ThCr2Si2-type BaPd2As2 in I4/mmm by revTPSS => volume 20.7 Å³/atom
1T-titanium ditelluride in P-3m1 by SCAN => volume 28.1 Å³/atom; vs measured: volume 26.76 Å³/atom (diffraction)
NaCl-type barium oxide by RPBE => volume 22.4 Å³/atom
ZnMn2O4 in I41/amd by BLYP => volume 11.5 Å³/atom; vs measured: volume 10.80 Å³/atom (diffraction)
Ba2 Ga1 Te5 Y1 in Cmc21 by HSE06 => volume 36.1 Å³/atom; vs measured: volume 34.73 Å³/atom (153 K, diffraction)
rock-salt NaF in Fm-3m by r²SCAN0 => volume 11.9 Å³/atom; vs measured: volume 12.49 Å³/atom (341 K, diffraction)
α-bismuth triborate in C2 by vdW-DF3-opt2 => volume 11.1 Å³/atom; vs measured: volume 11.13 Å³/atom (diffraction)
wurtzite AlN in P63mc by r²SCAN+D3 => volume 10.3 Å³/atom; vs measured: volume 10.43 Å³/atom (diffraction)